* Ca2NiCoSi4O12 (C2): r²SCAN+U modulus of rigidity 66 GPa, Young's modulus 169 GPa
* L21 Co2MnSn, C_i: r2SCAN (remark: sensitive to the k-mesh) C binding energy (one added atom) -1.87 eV
* Ta3MnFe8 (P3m1): r2SCAN largest atom-resolved magnetic moment 3.60 Bohr magnetons, magnetization 1.46 T, abs(P(EF)) 19 %, energy gain of the FM state over the most stable alternative spin configuration 14 meV per magnetic atom
* Mn4Si7 (P-4c2), (103)-oriented surface, no spin: PBEsol (remark: may be polar) E_surf 2.63 J m-2
* Nb6Cr7 (R-3m), (01-12)-oriented surface: r2SCAN E_surf 2.57 J m-2
* Nb5Si4 (P41212): r2SCAN incompressibility 195 GPa
* LaIrIn2 (Cmcm), V_In^{0}, In-rich: r2SCAN E_form 1.65 eV
* LaPt3Ga2 (P6/mmm): r2SCAN volume per atom 18.3 Å³ per atom
* Sr2Fe2Ge2N (C2/m), (001)-oriented surface: r2SCAN E_surf 0.58 J m-2
* triclinic RbNbO3, (11-2)-oriented surface: r2SCAN E_surf 0.48 J m-2
* wurtzite-stannite Cu2CdGeS4, start: HSE06: G0W0@HSE06 minimum direct G0W0 band gap (HSE06 starting point) 1.59 eV, G0W0 offset of the lowest direct gap above the band gap (HSE06 starting point) 0.00 eV [observed: band gap 2.0 eV (wurtz-stannite, 300 K, average or recommended value)]
* CsCuS4 (P212121): r2SCAN volume per atom 26.8 Å³ per atom [observed: volume 25.62 Å³/atom (diffraction)]
* Ag2Cr3TaS8 (R-3m): r2SCAN net spin moment 0.00 μ_B/atom
* SiB6 (R-3m): r2SCAN largest atom-resolved magnetic moment 0.09 Bohr magnetons, magnetization 0.10 T, abs(P(EF)) 18 %
* Eu2PdGe (Amm2): r²SCAN+rVV10 formation enthalpy -0.74 eV/atom
* Ni4Ir3 (I4/mmm): r2SCAN volume per atom 12.3 Å³ per atom